First-principles data

N2RbW [Fd-3m] by DFT-r2SCAN → shear modulus 17 GPa, Young's modulus 48 GPa
LaMn7O12 [Im-3] by DFT-r2SCAN → bulk modulus 208 GPa [experiment: LaMn7O12 (C2/m): bulk modulus 164.2 GPa (powder, 295 K, synchrotron XRD in a diamond-anvil cell with helium)]
OsPr5Tl2 [Pbam] by DFT-r2SCAN → volume 30.9 Å³ per atom
Sb2SeS2 [R-3m] by r2SCAN+rVV10 → net moment 0.00 μB per atom
O7P2Ti [Pba2] by r2SCAN+rVV10 → volume 13.2 Å³ per atom
CH2B3N3 [Pmm2] by r2SCAN+rVV10 → net moment 0.00 μB per atom
Nb2O3Ti [P4/mmm] by r2SCAN+U → bulk modulus 249 GPa
HgCd2ZnSb4 [P21] by DFT-HSE06 → computed band gap 0.38 eV
BaTe2Tl2(0001) [R-3m] by r2SCAN+rVV10 → ionization potential 4.04 eV
delafossite CuGaO2 by PBEsol, Reuss's bound at 300 K → Reuss bulk modulus at 300 K by PBEsol 152.1 GPa [experiment: bulk modulus 202 GPa (delafossite, powder)]
Cu2LiSn(001) [Pmmn] by DFT-r2SCAN → work function 4.14 eV
As4MgSi2Zn [I-4] by DFT-r2SCAN → lattice thermal conductivity in its best direction at 300 K by the Boltzmann equation in r2SCAN 16.33 W/(m K)